BNT (NaBiTi2O6) (P4mm, #99) / SevenNet-l3i5+D3(BJ) (machine-learned potential) / softest optical mode frequency at q = 0 (negative if unstable) 74.45 cm^-1
CdHgNi4O8 (F-43m) / CHGNet 0.3.0 (machine-learned potential) (remark: without LO-TO splitting) / ω_max(Γ) 630 cm^-1
Zn2MgO3 (P6_3mc, #186) / HSE06@PBE / calculated min. direct gap 3.184 eV; vs experiment: Zn2MgO3 (alloy, P63mc): band gap = 3.99 eV (film, optical transmission)
ordered Ba0.5Sr0.5ZrO3 (Amm2, #38) / DFT-LDA / calculated band gap Eg 3.13 eV
CsMgF3 (Pm-3m) / DFT-LDA / calculated band gap Eg 7.09 eV
IrCoGeSi (P21), +1% uniaxial strain along [001] / r2SCAN meta-GGA (remark: doubtful: the average over energy may be far from the value at the Fermi level itself, and can even change the other way) / density of states N(E) averaged over approximately EF ± 0.2 eV 0.309 states/eV per atom
Al2Ca (I4/mmm, #139) / PET-OMat-S (machine-learned potential) (remark: without LO-TO splitting) / ω_max(Γ) 272 cm^-1
ordered InP0.5As0.5 (C2, #5) / DFT (PBE) (remark: doubtful) / shear modulus (VRH average) 23.79 GPa / VRH Young's modulus 62.18 GPa / Poisson's ratio from the Hill-averaged bulk and shear moduli 0.307 / HV (empirical estimate) 3.592 GPa / polycrystalline P-wave velocity 4.142 km/s / transverse elastic wave velocity in the polycrystal 2.187 km/s